At the TM level, a trigonal Ra2SrPo3(10-10) slab (space group P-3m1, #164) (17.4 Å film) shows a valence band maximum below the vacuum level of 4.18 eV. At the PBEsol level, cubic MnIrCoAl (space group F-43m, #216) shows a formation energy from the elements of -0.44 eV/atom. According to r²SCAN, a zinc atom occupying a gallium lattice site (site 2 of 5) in monoclinic Ga5Al2Sb7 (space group Cm, #8) (1 in 15) has an a-axis length of 7.523 Å, a b-axis length of 4.342 Å, a lattice parameter c of 24.90 Å, a mean dopant-site bond length (CN = 4) of 2.622 Å and a ΔV_atom/V_atom of -0.268 %. According to HSE06, the neutral silicon vacancy (site 5 of 5) in monoclinic Sn3Ge4Si5 (space group Pm, #6) (24-atom cell, from the pure elements) (remark: doubtful: it includes the strain energy of another functional's geometry) has a formation energy of 1.93 eV. According to PBEsol, a germanium atom occupying a gallium lattice site in orthorhombic GaAl3P2As2 (space group Cmm2, #35) (1 in 4) has an energy of substitution of 1.43 eV. At the PBEsol level, Pt substituting for Cu (site 4 of 4) in Ag3Cu2 (space group P4mm) (1 in 16) shows a DOS within ~0.4 eV of EF of 0.292 states/eV per atom. According to M06-SX, a lithium atom occupying a hafnium lattice site in rock-salt HfN (25% Li) has a DOS within ~0.4 eV of EF of 0.084 states/eV per atom. According to MS1, rhombohedral CoNi3Cu3 (space group R3m, #160) has a DOS within ~0.4 eV of EF of 0.573 states/eV per atom, a degree of spin polarisation around EF of -45.23 % and a max. atomic spin moment ms of 1.868 Bohr magnetons. At the PET-OMat-S (machine-learned potential) level, monoclinic Zr3TiCo2Ni2Ge4 (space group Pm, #6) shows a V/N of 15.3 Å³ per atom. At the r²SCAN level, the (001) surface of GdAg2 (space group I4/mmm) (13.9 Å film) shows a work function Φ of 4.30 eV. According to PET-MAD-S 1.6 (machine-learned potential), the (11-20) surface of TlAsF6 (space group R-3) (11.3 Å film) has a surface formation energy of 0.13 J/m^2. At the r2SCAN+D3(BJ)-ATM level, Re substituting for Sr (17-fold site) in β-Sr2SiO4 (space group P21/c) (1 in 16) shows a net spin magnetisation per cell of 3 Bohr magnetons and a max. atomic spin moment ms of 1.768 Bohr magnetons. At the HSE06 level, a hexagonal YCoGa(10-10) slab (space group P-62m, #189) (11.9 Å film) shows a DOS within ~0.2 eV of EF of 0.597 states/eV per atom. At the r2SCAN+D3(BJ) level, a zinc atom occupying a copper lattice site in monoclinic CuHgF5 (space group C2/m, #12) (1 in 4) (remark: doubtful: the moment doesn't fit the electron count, so bands are partly filled on this k-mesh) shows a net spin magnetisation per cell of 1.604 Bohr magnetons and a max. atomic spin moment ms of 1.109 Bohr magnetons. According to PBEsol+DMFT, a chromium atom occupying a manganese lattice site in orthorhombic MnB (space group Cmcm, #63) (1 in 12) has a max. long-lived d moment (PM state) of 1.330 Bohr magnetons and a largest instantaneous d-electron local moment of 2.276 Bohr magnetons. According to rVV10, tetragonal ScMn2Al4 (space group I4/mmm, #139) has a V/N of 15.1 Å³ per atom. According to rVV10, the neutral indium vacancy (site 1 of 5) in trigonal In5GaTeSe5 (space group P3m1, #156) (36-atom cell) has a calculated E_LUMO − E_HOMO of 0.000 eV. According to MACE-MPA-0 (machine-learned potential), CsPbBr3 (space group P4/mbm) has a V/N of 42.3 Å³ per atom. When CsPbBr3 (Pnma) is measured, the volume is 39.83 Å³/atom (diffraction). At the PBEsol level, orthorhombic SrY2O4 (space group Cmcm, #63) shows a formation energy from the elements of -3.39 eV/atom. According to HSE06, a neutral Ga-on-Sc antisite in Sc2In2GaN5 (space group R-3m) (30-atom cell, from the pure elements) has a formation energy of 4.28 eV. According to vdW-DF3-opt1, a monoclinic Sr3Mg2Al4(010) slab (space group C2/m, #12) (7.2 Å film) (remark: doubtful: it includes the strain energy of another functional's geometry) has a surface formation energy of 0.85 J/m^2. At the r2SCAN+SOC level, a neutral Ti-on-Mo antisite (site 3 of 3) in TiMo3Ge7Si (space group Pm) (24-atom cell, from the pure elements) shows a formation energy of -0.25 eV. At the r2SCAN+D3(BJ)-ATM level, a nanosheet of monoclinic WMo3Se4Te4 (space group Cm, #8) (1 layer) (remark: doubtful) shows a valence band maximum below the vacuum level of 5.66 eV. At the r²SCAN level, orthorhombic Pd3As2 (space group Ibam, #72) shows a formation energy from the elements of -0.36 eV/atom.